| formula | space group | system | lab value | method | cell volume per atom [Å^3/atom] |
|---|---|---|---|---|---|
| Ni3Cu3Sn2 | Pmm2 | +2.4% uniaxial strain along [001] | - | PBE | 13.8 |
| CsGaO2 | Fd-3m | at 15 GPa | - | PBEsol | 16.3 |
| wurtzite InSb | - | - | InSb (F-43m): volume 33.98 Å³/atom (diffraction) | RPBE | 37.9 |
| ordered SnS<sub>0.25</sub>Se<sub>0.5</sub>Te<sub>0.25</sub> | Pmm2, #25 | (001)-plane biaxial strain: -2% | - | LDA | 26.2 |
| ordered Zr<sub>0.25</sub>Ti<sub>0.75</sub>N | C2/m, #12 | +1.5% [001] uniaxial strain | - | LDA | 9.8 |
| ordered Pd<sub>2</sub>Ge<sub>0.5</sub>Si<sub>0.5</sub> | P-6m2, #187 | P = 1.5 GPa | - | PBE | 14.8 |
| SbBN<sub>2</sub> | Pmma, #51 | - | - | vdW-DF | 14.5 |
| Nb<sub>2</sub>Zr<sub>3</sub>O<sub>10</sub> | C2/m, #12 | - | - | MACE-MPA-0 (machine-learned potential) | 11.1 |
| antifluorite Li<sub>2</sub>O | - | P = 4 GPa | Li2O (Fm-3m) at ambient pressure: volume 8.19 Å³/atom (diffraction) | PBEsol | 8.0 |
| ZnTe | P6<sub>3</sub>mc, #186 | +0.5% [0001] uniaxial strain | unstrained ZnTe (F-43m): volume 28.22 Å³/atom (diffraction) | PBEsol | 27.8 |
| Mo<sub>2</sub>NbTi | Imm2, #44 | (001)-plane biaxial strain: +0.8% | - | rev-vdW-DF2 | 16.4 |
| Al<sub>5</sub>Pt<sub>3</sub>Co<sub>2</sub> | Cmmm, #65 | - | - | PBEsol | 13.2 |
| Zn2MgBr6 | P-3m1 | - | - | PBE | 32.5 |
| Ga4ScAlN6 | Cm | -3.6% uniaxial strain along [001] | - | r2SCAN | 11.5 |
| SiO2 | C2/c | -0.75% biaxial strain in the (001) plane | unstrained SiO2 (C2/c): volume 17.22 Å³/atom (diffraction) | Vashishta (force field) | 14.1 |
| V<sub>2</sub>Se<sub>5</sub> | Cmmm, #65 | - | - | PET-OMat-S (machine-learned potential) | 26.0 |